Calculated properties

PET-OMat-S (machine-learned potential) predicts that Mg2HfTiN4 [P2/m] has a K0 of 195 GPa.
PET-MAD-S 1.6 (machine-learned potential) gives monoclinic ordered GaP₀.₅Sb₀.₅ [#8] a heat of formation of -0.3 eV per atom.
LAK predicts that monoclinic YAgSn₂S₄ [#10] (remark: doubtful) has a direction-averaged hole mass mh (harmonic mean) of 0.309 m_0.
DFT (PBEsol) gives tetragonal Pt₄Pd₃Si [#139] a lowest zone-center optical phonon frequency (negative if imaginary) of 74.27 cm-1.
PET-MAD-S 1.6 (machine-learned potential) gives Hf2ZrWN4 [Pmm2] an average volume per atom of 11 Å^3/atom.
AM05 predicts that BaSiO3 [R-3m] (-4.5% uniaxial strain along [1-100]) has a strain energy of 20.55 meV/atom and a longitudinal stress in uniaxial tension (+) or compression (−) of -12.63 GPa.
HISS predicts that cubic HfZr₃C [#221] (at the lattice parameters of HfZr₃O) has a D(E) averaged from about 0.2 eV below to about 0.2 eV above EF of 0.971 states/eV per atom.
DFT (r2SCAN) gives hexagonal SrZnSn [#194] (remark: without LO-TO splitting) a highest Γ-point phonon frequency of 193 cm-1.
DFT (r2SCAN) gives tetragonal Ca₄Mn₄Sn₃Ge [#107] (remark: not the ground state; doubtful) an average volume per atom of 25 Å^3/atom.
rVV10 predicts that monoclinic W₂Nb₂S₄TeSe₃ [#6] has a K0 of 47 GPa.
PET-OMat-S (machine-learned potential) gives orthorhombic Mg₂Ru₃In [#65] (remark: without LO-TO splitting) a highest Γ-point phonon frequency of 326 cm-1.
SevenNet-0 (machine-learned potential) predicts that CuInSiTe4 [I-4] (remark: without LO-TO splitting) has a highest Γ-point phonon frequency of 304 cm-1.
AM05 gives monoclinic ZrWSn₂Se₈ [#12] a D(E) averaged from about 0.4 eV below to about 0.4 eV above EF of 0.490 states/eV per atom.
DFT (LDA) predicts that HfCu [Cmme] has a D(E) averaged from about 0.4 eV below to about 0.4 eV above EF of 0.528 states/eV per atom.
BEEF-vdW predicts that tetragonal AuGaTe₂ [#122] has a lowest zone-center optical phonon frequency (negative if imaginary) of 12.26 cm-1.
RS-DDH predicts that NaAg2GaCl6 [R3] (on the lattice of NaAg2InCl6) has a calculated direct band gap of 4.526 eV.
DFT (PBEsol) gives rhombohedral InGa₃P₃Sb [#160] an average volume per atom of 23 Å^3/atom.
PET-OMat-S (machine-learned potential) gives trigonal RbGaAsH [#156] (remark: without LO-TO splitting) a highest Γ-point phonon frequency of 1512 cm-1.
PET-OMAD-S (machine-learned potential) gives trigonal CsLiTeBr₆ [#149] an average volume per atom of 38 Å^3/atom.
PET-OMat-S (machine-learned potential) predicts that PBiO5 [C2/c] has a Hill-averaged shear modulus GH of 34.21 GPa, a Hill-averaged Young's modulus of 85.71 GPa, a νH of 0.253, a polycrystalline longitudinal sound velocity of 4.445 km/s, a S-wave velocity of the polycrystalline material of 2.557 km/s and a Debye temperature from elastic wave velocities of 346.7 K.
DFT (PBEsol) predicts that monoclinic GaAl₃PAs₃ [#6] (remark: without LO-TO splitting) has a highest Γ-point phonon frequency of 409 cm-1.
B1WC gives Mg3ZnSe2Te2 [R3m] a calculated direct band gap of 2.248 eV.
r²SCAN-L predicts that orthorhombic ScSi [#62] has an average volume per atom of 18 Å^3/atom.
MACE-MPA-0 (machine-learned potential) predicts that tetragonal PdCu₂In [#123] has a heat of formation of -0.2 eV per atom.
DFT (LDA) predicts that trigonal GaAl₂N₃ [#164] (ε_[112̄0] = +2%, uniaxial) has a calculated energy band gap of 2.6 eV. When GaAl2N3 (alloy, P63mc) is measured, the band gap is 4.87 eV (film, optical transmittance and reflectance).
hybrid DFT (HSE06) gives Pb3Sn2Se4Te [R3m] an average volume per atom of 30 Å^3/atom.
DFT (r2SCAN) gives Co3InN [Pm-3m] a D(E) averaged from about 0.2 eV below to about 0.2 eV above EF of 0.322 states/eV per atom, a spin polarisation of the electronic states near the Fermi level of -54.13 % and a max. atomic spin moment ms of 1.104 Bohr magnetons.
PET-MAD-S 1.6 (machine-learned potential) gives rhombohedral NaClF₆ [#148] a lowest zone-center optical phonon frequency (negative if imaginary) of 19.08 cm-1.
DFT (PBEsol) gives Al2BN2P [Imm2] (remark: doubtful) a static εr of 11.
DFT (r2SCAN) gives tetragonal HfTa₂Nb₃C₆ [#123] an average volume per atom of 11 Å^3/atom.
DFT (r2SCAN) gives ZnMoO4 [C2/c] an average volume per atom of 11 Å^3/atom. When ZnMoO4 (P-1) is measured, the volume is 14.27 Å³/atom (diffraction).
DFT (r2SCAN) gives chalcopyrite BeSiN2 [I-42d] (at 5 GPa) (remark: without LO-TO splitting) a highest Γ-point phonon frequency of 921 cm-1.